Calculated properties

We ran r2SCAN meta-GGA on NaNi2O4 (space group R-3m) and found that its calculated band gap E_g is 0.08 eV.

We ran r2SCANh on CdGa2GeN4 (space group I-4) and found that its E_form is -0.31 eV per atom.

When IrSbP (space group P213) is calculated with r2SCAN meta-GGA, the total magnetic moment per atom is 0.00 μB/atom.

We ran r2SCAN meta-GGA on Ba2RhNbO6 (space group Cmcm) and found that its D_calc is 7.04 g/cm3 and its crystal binding energy relative to isolated atoms is 5.94 eV per atom.

We ran r2SCAN+U+rVV10 on Sr2FeO3Cl (space group P4/nmm) and found that its D_calc is 4.78 g/cm3 and its energy above the convex hull of competing phases is -27 meV per atom.

When Li2Be9H20 (space group I-4) is calculated with a learned potential, harmonic, on a structure that the potential relaxed and DFT didn't, the MLIP-predicted lowest ω_opt(Γ) (< 0 if imaginary) is -45 cm⁻¹, the highest Γ-point phonon frequency without LO-TO splitting (machine-learning potential) is 2127 cm⁻¹, the minimum phonon frequency over cell-doubling q-points with a machine-learned interatomic potential (negative values denote imaginary frequencies) is -88 cm⁻¹, the imaginary soft-mode frequency from an ML potential (most negative value, 0 if none) is -88 cm⁻¹ and the highest phonon wavenumber calculated with a machine-learning force field is 2204 cm⁻¹.

We ran r2SCAN+rVV10 on K2Al2Sb2O7 (space group P-3m1) and found that its volume per atom is 16.8 Å³/atom. As measured, it has a volume of 17.00 Å³/atom (293 K, diffraction).

When NpPd2Si2 (space group I4/mmm) is calculated with DFT (PBE), the largest atomic magnetic moment is 3.53 μ_B, the magnetisation μ_0M is 0.00 T, the spin polarization ratio at the Fermi energy (absolute value) is 0.0 % and the energy gain of the FM state over the most stable alternative spin configuration is -38 meV per magnetic atom.

We ran r2SCAN meta-GGA on K2C2 (space group I41/acd) and found that its D_calc is 1.61 g/cm3, its energy above the convex hull of competing phases is 164 meV per atom and its crystal binding energy relative to isolated atoms is 4.10 eV per atom. In the lab, it shows a density of 1.62 g/cm³ (X-ray).

When Li3ScCl6 (space group C2/m) is calculated with r2SCAN meta-GGA, the bulk modulus K is 23 GPa.

When Mn3Te4 (space group Fd-3m) is calculated with r2SCAN meta-GGA, the total magnetic moment per atom is 1.86 μB/atom.

We ran a learned potential, Reuss's bound at 300 K, on a structure that the potential relaxed and DFT didn't on ZnMoO4 (space group Fd-3m) and found that its MLFF Reuss bound on the bulk modulus at T = 300 K is 130.4 GPa.

We ran r2SCAN meta-GGA on TiNbO2 (space group R-3m) and found that its volume per atom is 11.8 Å³/atom.

We ran r2SCAN+rVV10 on Rb2KAlP2 (space group Ibam) and found that its volume per atom is 29.7 Å³/atom.

We ran HSE06+D3 on GaOCl (space group Pca21) and found that its calculated band gap E_g is 4.37 eV.

We ran r2SCAN meta-GGA on KNb2F6 (space group Cc) and found that its D_calc is 4.60 g/cm3, its energy above the convex hull of competing phases is 141 meV per atom and its crystal binding energy relative to isolated atoms is 5.03 eV per atom.

When UVN2 (space group Pnma) is calculated with r2SCAN meta-GGA, the E_form is -1.48 eV per atom.

When RbBeP (space group Cmce) is calculated with r2SCAN+rVV10, the shear modulus is 23 GPa and the Young modulus is 58 GPa.

We ran r2SCAN+U on Ba3Co3O8 (space group P21/m) and found that its calculated band gap E_g is 1.22 eV.

We ran r2SCAN+rVV10 on TiSnF8 (space group Amm2) and found that its D_calc is 4.23 g/cm3 and its crystal binding energy relative to isolated atoms is 4.68 eV per atom.

We ran HSE06 hybrid DFT on β-Ga2Se3 and found that its calculated direct gap E_g^dir is 2.14 eV. In experiments on Ga2Se3 (Cc), the band gap is 1.98 eV (β, 300 K, electrical).

When B1 LiBr is calculated with r2SCAN0, the calculated direct gap E_g^dir is 7.47 eV, the D_calc is 3.53 g/cm3 and the energy above the convex hull of competing phases is 7 meV per atom. In experiments on it, the band gap is 7.6 eV and the density is 3.47 g/cm³ (single crystal, 298 K).

When Li2WO4 (space group Fd-3m) is calculated with DFT (PBE), the E_form is -2.25 eV per atom. Measurements on Li2WO4 (trigonal, R-3) find a formation enthalpy of -1604 kJ/mol.

When HfMn6Ge6 (space group Immm) is calculated with r2SCAN meta-GGA, the volume per atom is 14.1 Å³/atom.

We ran r2SCAN meta-GGA on Li3AlSiO5 (space group Pna21) and found that its D_calc is 2.63 g/cm3, its energy above the convex hull of competing phases is -9 meV per atom and its crystal binding energy relative to isolated atoms is 5.56 eV per atom.

When TaNi2Be3 (space group P6/mmm) is calculated with r2SCAN meta-GGA, the volume per atom is 10.4 Å³/atom.

When B2CN2 (space group R3m) is calculated with r2SCAN+rVV10, the D_calc is 3.51 g/cm3, the energy above the convex hull of competing phases is 91 meV per atom and the crystal binding energy relative to isolated atoms is 7.02 eV per atom.

We ran DFT (PBEsol) on EuFe2P2 (space group I4/mmm) and found that its Hubbard-I f-to-conduction-band excitation energy is 0.2 eV.

When Ni2ZrS4 (space group I41/a) is calculated with r2SCAN meta-GGA, the shear modulus is 43 GPa and the Young modulus is 115 GPa.

When NiCoPt2O6 (space group R3) is calculated with r2SCAN+U, the D_calc is 9.37 g/cm3 and the energy above the convex hull of competing phases is 34 meV per atom.

When BaPrNiO4 (space group Amm2) is calculated with r2SCAN meta-GGA (remark: 4f moments left out), the total magnetic moment per atom is 0.00 μB/atom.

When Y3TlN (space group Pm-3m) is calculated with DFT (PBE), the E_form is -0.97 eV per atom.